How well do first-principles methods describe KTaO3 (Pm-3m)?

Volume. Calculations give 12.71 Å³/atom with r²SCAN, 12.31 Å³/atom with LDA, 12.59 Å³/atom with SCAN+rVV10, 12.89 Å³/atom with SevenNet-0+D3(BJ) (machine-learned potential), 12.65 Å³/atom with AM05, 12.67 Å³/atom with HSE, 12.66 Å³/atom with PBE0, 13.13 Å³/atom with BEEF-vdW, 12.72 Å³/atom with mBEEF, 12.67 Å³/atom with vdW-DF-C09, 12.67 Å³/atom with MS2, 12.71 Å³/atom with GGA-PBEsol, 13.04 Å³/atom with GGA-PBE and 12.84 Å³/atom with PBE+D3. In the lab it is 12.69 Å³/atom (298 K, diffraction).

Highest zone-center phonon (calculated without LO-TO splitting). Calculations give 481 cm⁻¹ with RPBE, 493 cm⁻¹ with BLYP, 532.7 cm⁻¹ with GGA-PBEsol, 522 cm⁻¹ with PBE+D3, 506.1 cm⁻¹ with GGA-PBE, 524.7 cm⁻¹ with PET-OMAD-S (machine-learned potential), 528 cm⁻¹ with HSE, 528 cm⁻¹ with optB86b-vdW, 530 cm⁻¹ with vdW-DF3-opt2, 530.8 cm⁻¹ with r²SCAN, 509 cm⁻¹ with PET-OMat, harmonic, on a structure that the potential relaxed and DFT didn't, 521 cm⁻¹ with revPBE+D3, 537 cm⁻¹ with r2SCAN+D3(BJ)-ATM and 529 cm⁻¹ with PBE0. In the lab it is 543 cm⁻¹ (powder, 300 K, infrared reflectivity), 838 cm⁻¹ (cubic perovskite, 232 K, infrared reflectance) and 546 cm⁻¹ (single crystal, 300 K, hyper-Raman scattering).